HSE12s predicts that rhombohedral HfZrVS6 [R3] has a largest spin moment on one atom of 1.754 μB.
PBEsol+SOC gives Fe-langasite Sr3Fe3Si2SbO14 (up-up-down spin configuration) a largest spin moment on one atom of 3.904 μB, a largest orbital moment on one atom, in size of 0.017 μB and an energy relative to the parallel start of -50.39 meV per Fe atom. Experiment gives Sr3Fe3Si2SbO14 (P321) an ordered moment of 4.31 μB (for Fe, 1.8 K, neutron powder diffraction).
HSEsol gives monoclinic DyHO2 [P2_1/m] a largest spin moment on one atom of 4.933 μB. Experimentally, it has an ordered moment of 9.4 μB (monoclinic, for Dy, 4.2 K).
LDA predicts that orthorhombic Cu3TeF8 [C222] (fixed Ag3TeF8 cell) (remark: doubtful: it relaxed to a cell whose proportions differ from the given one's by over 8%) has a largest spin moment on one atom of 0.307 μB.
SOGGA predicts that hexagonal CsGdSe2 [P6_3/mmc] (fixed CsGdS2 cell) has a largest spin moment on one atom of 6.780 μB.
PBEsol predicts that cubic Re7Fe [Fm-3m] (fixed Mn7Fe cell) has a largest spin moment on one atom of 0.000 μB, a Poisson's ratio (Hill average) of 0.339, a longitudinal speed of sound in a polycrystal of 8.231 km/s, a transverse speed of sound in a polycrystal of 4.058 km/s and an elastic Debye temperature of 623.8 K.
LDA+SOC gives MoGaOF2 [P4/mmm] (remark: doubtful) a largest spin moment on one atom of 0.001 μB.
PBEsol+U+D4 predicts that K2PuCl6 [C2/m] has a largest spin moment on one atom of 4.008 μB.
PBEsol predicts that monoclinic Na3CrH6 [C2/m] (-1.5% equibiaxial strain in (001)) has a largest spin moment on one atom of 2.638 μB, a median energy of the optical transitions of 6.031 eV, an energy relative to the unstrained cell of 1.341 meV/atom and a mean in-plane stress, positive in tension of -1.005 GPa.
HSE06 gives cubic TiCoNiAl [F-43m] (remark: doubtful) a largest spin moment on one atom of 1.607 μB.
SCAN predicts that Ta2VO6 [P42/mnm] (+3% biaxial strain in the (001) plane) (remark: not the ground state) has a largest spin moment on one atom of 2.465 μB and a median energy of the optical transitions of 5.250 eV.
r2SCAN gives rhombohedral lanthanum ferrite [R-3c] (uudd state) a largest spin moment on one atom of 4.035 μB. Measurements on LaFeO3 (orthorhombic perovskite, Pnma) find an ordered moment of 4.6 μB (for Fe).
HSE06 gives monoclinic Mg2Mn2S3Se [C2/m] a largest spin moment on one atom of 4.432 μB.
r2SCAN gives NpO2 [Fm-3m] a largest spin moment on one atom of 2.694 μB.
GAM gives trigonal Nb2Re2Se5Te3 [P3m1] (remark: doubtful) a largest spin moment on one atom of 0.546 μB.
HSE06 predicts that tetragonal NpOSe [P4/nmm] (uniaxially strained by +1.6% along [100]) (remark: doubtful: the cells may be in different spin or electronic states, so their differences needn't come from the stated change) has a largest spin moment on one atom of 3.099 μB.
PBEsol+U+D3(BJ) predicts that orthorhombic Ag2CuF4 [Cmce] ((001) biaxial strain, ε_∥ = +1%, ε_⊥ = 0) has a largest spin moment on one atom of 0.726 μB.
LDA gives VSn4 [I-42m] (remark: doubtful) a largest spin moment on one atom of 1.254 μB.
HSE12s gives monoclinic VNi2Te6 [C2/m] a largest spin moment on one atom of 2.020 μB.
PBEsol gives trigonal YFe2O6 [P-31m] a largest spin moment on one atom of 1.925 μB.
HSE03 gives O'3-sodium nickel oxide [C2/m] (+1.5% equibiaxial strain in (001)) a largest spin moment on one atom of 0.906 μB. As measured, unstrained NaNiO2 (monoclinic Jahn-Teller distorted layered structure, C2/m) has an ordered moment of 1 μB (powder, for Ni, neutron diffraction).
HSE06 predicts that orthorhombic ZrCrSb [Pnma] (uniaxially strained by -0.8% along [010]) has a largest spin moment on one atom of 3.662 μB.
rSCAN predicts that monoclinic Sr2CuP2O8 [C2/m] has a largest spin moment on one atom of 0.670 μB.
r2SCAN predicts that orthorhombic Tl2FeSe2 [Ibam] (remark: not the ground state) has a largest spin moment on one atom of 3.378 μB.
optB86b-vdW gives monoclinic Ag2MnF6 [C2/m] a largest spin moment on one atom of 2.753 μB.
HSE06 gives trigonal nickel perrhenate [P-3] (spiral magnetic structure, 120° turn angle) a largest spin moment on one atom of 1.745 μB and an energy relative to the parallel start of -0.423 meV per Ni atom.
PBE0 gives trigonal MnNiCl6 [P-31m] a largest spin moment on one atom of 3.247 μB.
PBEsol gives monoclinic K2CaMn2Te4 [Cm] a largest spin moment on one atom of 3.900 μB.
HSE06 predicts that rhombohedral NdMgPO [R-3m] has a largest spin moment on one atom of 2.823 μB.
r2SCAN gives CoO [F-43m] (spins tetrahedral) a largest spin moment on one atom of 2.310 μB. Experimentally, CoO (Fm-3m) has an ordered moment of 3.8 μB (for Co, bulk).
rev-vdW-DF2 predicts that tetragonal RbMnBi [P4/nmm] has a largest spin moment on one atom of 3.892 μB and an orbital moment of the most magnetic element of 0.114 μB. Experimentally, RbMnBi (P4/nmm) has an ordered moment of 4.24 μB (powder, for Mn, 4.2 K, neutron diffraction).
PBE+U gives monoclinic SbNi7O12 [Cm] a largest spin moment on one atom of 1.470 μB.